First-principles data

Formula; Space group; Case; Method; Atomic volume [Å^3/atom]; expt.
BaFeLaMnO6; P4/nmm, tetragonal; -; DFT (r2SCAN); 11.9; -
PtTlTm; P-62m, hexagonal; -; DFT-PBE; 22.0; -
B2Cr3O8; R-3m, rhombohedral; -; DFT-PBE; 8.4; -
B2O5Th; I4_1/amd, tetragonal; spin-restricted; DFT (r2SCAN); 13.2; B2O5Th (C2/c): volume = 12.59 Å³/atom (diffraction)
H4Mn3O8; P1, triclinic; -; r2SCAN+rVV10; 7.6; -
Al5CeIr2; Immm, orthorhombic; -; DFT (r2SCAN); 18.1; -
CuI; P3m1, trigonal; -; r2SCAN+rVV10; 26.2; CuI (F-43m): volume = 27.74 Å³/atom (diffraction)
O3Pb2; R3c, rhombohedral; -; optB86b-vdW; 15.6; O3Pb2 (P21/c): volume = 15.28 Å³/atom (diffraction)
I2Se10; C2, monoclinic; -; r2SCAN+rVV10; 29.2; -
AuLaO3; Ama2, orthorhombic; -; DFT (r2SCAN); 15.2; AuLaO3 (Pbcm): volume = 15.02 Å³/atom (diffraction)
Br2Cl2O2; Imma, orthorhombic; -; rev-vdW-DF2; 21.9; -
InY3; Pm-3m, cubic; -; DFT (r2SCAN); 29.0; -